Formula  Space group  Case  expt.  Theory  Atomic volume [A^3/atom]
W$_{2}$RuPt  I4/mmm, tetragonal  -  -  vdW-DF3-opt1  15
Ba2ScBiO6  R-3  -  -  WC  15
CaAl$_{2}$SiGeO$_{8}$  P3, trigonal  -  -  SevenNet-l3i5 (machine-learned potential)  14
InGa$_{5}$Sb$_{6}$  P3m1, trigonal  -  -  r²SCAN+SOC  30
CuAgCoBr$_{4}$  I-4, tetragonal  -  -  GGA-PBEsol  26
zircon-type HfSiO$_{4}$  -  +2% isotropic strain within the (100) plane  unstrained HfSiO4 (I41/amd): volume = 10.73 Å³/atom (diffraction)  r²SCAN  11
MgZnS$_{2}$  I-42d, tetragonal  -  -  GGA-PBEsol  21
CaScCu$_{2}$Pb$_{2}$  P-3m1, trigonal  +1.5% isotropic strain within the (0001) plane  -  HSE  23
Ba$_{2}$Zn$_{4}$Al$_{2}$SiGe  Amm2, orthorhombic  -0.75% axial strain in the [001] direction  -  HSE  22
Pd$_{4}$Ni  Immm, orthorhombic  -  -  r²SCAN  14
Ti2VAlC2  P3m1  -  -  r²SCAN  12
CsAuO$_{2}$  C2/m, monoclinic  -  -  r²SCAN  21
V4Pd  Fmmm  -  -  PET-OMat-S (machine-learned potential)  14
TaRh$_{2}$  P6$_{3}$/mmc, hexagonal  -  -  GGA-PBEsol  15
BaPt$_{2}$Ga$_{2}$  I4/mmm, tetragonal  -  -  GGA-PBEsol  21
InAlP$_{2}$  R3m, rhombohedral  -  -  PET-OMat-S+D3(BJ) (machine-learned potential)  23
Pb$_{3}$Sn$_{2}$Se$_{5}$  R-3m, rhombohedral  -  -  HISS  28
Pb2Fe2OS2F2  I4/mmm  -3% biaxial strain in the (001) plane  -  BEEF-vdW  17
ZrAsSe  Immm  -  -  MACE-MPA-0 (machine-learned potential)  21
Ta$_{3}$Au  Cmmm, orthorhombic  -  Ta3Au (Pm-3n): volume = 17.78 Å³/atom (diffraction)  PET-OMat-S (machine-learned potential)  18
Mg$_{3}$ZnO$_{4}$  R-3m, rhombohedral  +0.8% axial strain in the [1-100] direction  -  rigid-ion Morse (force field)  9
TlCuHfSe$_{3}$  Cmcm, orthorhombic  -  -  r²SCAN  24
SrPdCu$_{4}$  P-6m2, hexagonal  -  -  vdW-DF-cx  16
LaZnSi  P-6m2, hexagonal  -  -  DFT-LDA  21